- CaSi₃ (101) surface in I4/mmm, terminated by Ca over 2 Si and, on the other side, terminated by 2 Si over Ca: DFT (r2SCAN) surface energy averaged over both terminations 0.81 J m-2, mean tensile surface stress averaged over in-plane directions 0.8 N/m
- YScGeO₅ (100) surface in C2/c, terminated by O over O and YScGeO, from the bulk band edges: hybrid DFT (HSE06) VBM depth below vacuum 7.79 eV
- cubic zirconium oxysulfide: DFT (r2SCAN) average volume per atom 15.6 A^3/atom [expt.: volume 15.40 Å³/atom (diffraction)]
- silver fluorosulfate (AgSO₃F) in P2₁, point defect F_O, 2a site at (0.06, 0.27, 0.75): r2SCAN with HSE06 band edges E_ZPL (electron capture, initial charge 0) 2.50 eV, reorganization energy for electron capture by the q = 0 defect 1.24 eV, mean energy of the phonons coupled to electron capture by a center of charge 0 58 meV, classical electron capture barrier ΔEb (initial charge 0) 0.32 eV, photoluminescence peak energy for radiative recombination of a conduction-band electron with the defect in charge state 0 1.25 eV, emission FWHM at room temperature for electron capture in charge state 0 0.70 eV
- CdNpCl6 in C2/m: r2SCAN+rVV10 net spin moment 0.00 μ_B/atom
- columbite-type magnesium metavanadate in Pbcn: DFT (r2SCAN) ΔEf -2.65 eV atom⁻¹ [expt.: MgV2O6 (C2/m): formation enthalpy -2208.3 kJ/mol (298 K)]
- SbSiSe₃ (0001) surface in R3̄, terminated by 3 Se over Si, from the bulk band edges: hybrid DFT (HSE06) electron affinity 4.27 eV
- CaZn₂F₆ (112̄0) surface in P3̄1m, terminated by 2 F over F: DFT (r2SCAN) outward displacement of the outermost F atoms relative to the slab centre -0.12 angstrom
- Bi6ZnO7(PO4)2 in C2, O vacancy, site 4c at 0.03 0.23 0.16: DD-RSH-CAM (remark: further charges may be stable) (2+/0) level relative to the valence band maximum 3.47 eV, (2+/0) level's depth below the conduction band minimum 1.51 eV
- KPbAsF₆ in P3: r2SCAN+rVV10 calculated min. direct gap (incl. SOC) 5.24 eV
- cubic Laves phase erbium dialuminide (111) surface, terminated by Er over Al: DFT (r2SCAN) work function φ 3.35 eV
- Li3PrSb2 in P-3m1, (0001) surface, ending in half a plane of Li over Li and Sb: DFT (r2SCAN) direction-averaged surface stress (tensile positive) 0.0 N/m
- Sm₂O₂(CN₂) in P3̄m1, point defect Tb_Sm: r2SCAN with HSE06 band edges (remark: 4f levels left out) (0/-) level relative to the valence band maximum 4.82 eV, (0/-) level's depth below the conduction band minimum 0.22 eV, (-/2-) level relative to the valence band maximum 5.04 eV, (-/2-) level's depth below the conduction band minimum 0.01 eV
- BaCaMgSbP in Cmc2₁, point defect C_P, defect formation energy minimized over growth conditions: r2SCAN+rVV10 with HSE06 band edges defect formation energy ΔHD,q (q = 0, EF = EV) 2.30 eV, defect formation energy ΔHD,q (q = -1, EF = EV) 2.90 eV
- Cu₂HfTe₃ in C2/m, point defect Hᵢ, defect formation energy minimized over growth conditions: r2SCAN with HSE06 band edges ΔHf (EF = E_VBM + Eg/2) 1.62 eV
- Sr₂ZnMoO₆ in I4/m, point defect Zn_Mo: r2SCAN with HSE06 band edges number of unpaired electrons (q = 0) 0.00, number of unpaired electrons (q = -1) 1, number of unpaired electrons (q = -2) 2, number of unpaired electrons (q = -3) 1, number of unpaired electrons (q = -4) 0.00
- CrIrCl₆ in C2: r2SCAN+U+rVV10 exfoliation energy 13.9 meV Å⁻², per-atom exfoliation energy 54 meV atom⁻¹, IE (monolayer) 6.76 eV
- HfNbC2 in R-3m, (10-14) surface, ending in HfNbC2 over HfNbC2: DFT (r2SCAN) outward displacement of the outermost C atoms relative to the slab centre 0.02 angstrom, outward displacement of the outermost Hf atoms relative to the slab centre -0.06 angstrom, outward displacement of the outermost Nb atoms relative to the slab centre -0.16 angstrom
- AgMoF6 in P-1, (1-11) surface, ending in F over 2 F, from the bulk band edges: hybrid DFT (HSE06) electron affinity 5.60 eV
- Pd₃B (0001) surface in P6₃22, terminated by half a plane of B over 3 Pd: DFT (r2SCAN) surface energy 1.47 J m-2
- Ag₂InGaTe₄ (102) surface in I4̄2m, terminated by Ag₂InGaTe₄ over Ag₂InGaTe₄: r2SCAN+rVV10 outward displacement of the outermost Ag atoms relative to the slab centre -0.66 angstrom, outward displacement of the outermost Ga atoms relative to the slab centre -0.67 angstrom, outward displacement of the outermost In atoms relative to the slab centre -0.72 angstrom
- Cs2Rb3Br5 in C2/m, O on Br's site, site 4i at 0.21 0 0.3: r2SCAN+rVV10 with HSE06 band edges number of unpaired electrons (q = +2) 1, number of unpaired electrons (q = +1) 0.00, number of unpaired electrons (q = 0) 1, number of unpaired electrons (q = -1) 0.00
- Na2RuO3 in C2/c, (111) surface, ending in O over O and Na3Ru: DFT (r2SCAN) surface LUMO depth below the bulk conduction band minimum 0.23 eV, direction-averaged surface stress (tensile positive) 1.0 N/m
- In1.25Ga0.75O3 in R-3c, random alloy: DFT (r2SCAN) mean nearest-neighbour In–O distance 2.18 angstrom, mean nearest-neighbour Ga–O distance 2.05 angstrom